Computed values

At the r2SCAN+rVV10 level, Sc<sub>2</sub>InCl<sub>4</sub>F<sub>3</sub> (P2/m, #10) shows a bulk modulus of 33 GPa.
According to r2SCAN+rVV10, Tl<sub>2</sub>Hg<sub>3</sub>S<sub>4</sub> (C2/c, #15) has a bulk modulus of 28 GPa.
At the DFT-r2SCAN level, Re<sub>2</sub>RuAl<sub>2</sub> (I4/mmm, #139) shows a bulk modulus of 247 GPa.
According to DFT-r2SCAN, Fe<sub>3</sub>NiSi<sub>4</sub> (R3, #146) has a bulk modulus of 226 GPa.
According to r2SCAN+rVV10, Hg<sub>2</sub>IBr<sub>3</sub> (R-3, #148) has a bulk modulus of 13 GPa.
According to DFT-r2SCAN, EuIrSb (Pnma, #62) has a bulk modulus of 106 GPa.
At the DFT-r2SCAN level, C14 Laves phase ScTc2 (P63/mmc) shows a bulk modulus of 202 GPa.
At the DFT-r2SCAN level, FeBe<sub>3</sub> (I4/mmm, #139) shows a bulk modulus of 131 GPa.
According to DFT-r2SCAN, NbMoN (P4/nmm, #129) has a bulk modulus of 304 GPa.
At the DFT-r2SCAN level, Mn<sub>2</sub>Ni<sub>2</sub>Cu (I4mm, #107) shows a bulk modulus of 160 GPa.
According to DFT-r2SCAN, Hf<sub>2</sub>ReB<sub>6</sub> (P6/mmm, #191) has a bulk modulus of 278 GPa.
At the r2SCAN+rVV10 level, K<sub>2</sub>ZnI<sub>4</sub> (P2<sub>1</sub>, #4) shows a bulk modulus of 12 GPa.
In the lab, CeVO4 (zircon, I41/amd) shows a bulk modulus of 118.9 GPa (high-pressure powder XRD). At the DFT-r2SCAN level, scheelite-type CeVO<sub>4</sub> shows a bulk modulus of 132 GPa.
According to DFT-r2SCAN, V<sub>3</sub>GeN (Cmcm, #63) has a bulk modulus of 210 GPa.
At the DFT-r2SCAN level, ZrTiAl4 (F-43m) shows a bulk modulus of 121 GPa.
At the DFT-r2SCAN level, AlMoF<sub>6</sub> (R-3, #148) shows a bulk modulus of 32 GPa.
At the DFT-r2SCAN level, ScHfIr<sub>8</sub> (P4/m, #83) shows a bulk modulus of 275 GPa.
According to r2SCAN+rVV10, TlAlCrF<sub>7</sub> (Cmcm, #63) has a bulk modulus of 54 GPa.
At the r2SCAN+rVV10 level, NaTlPo (Pnma, #62) shows a bulk modulus of 22 GPa.
According to DFT-r2SCAN, CuMgVO4 (Cmcm) has a bulk modulus of 130 GPa.
According to DFT-r2SCAN, NiAl<sub>3</sub> (Cmcm, #63) has a bulk modulus of 120 GPa.
At the r2SCAN+rVV10 level, WO<sub>2</sub>Cl<sub>2</sub> (Pnma, #62) shows a bulk modulus of 33 GPa.
At the DFT-PBE level, SrHgTi<sub>2</sub>O<sub>6</sub> (Immm, #71) shows a bulk modulus of 174 GPa.
At the DFT-r2SCAN level, BaCe2O4 (Fd-3m) shows a bulk modulus of 95 GPa.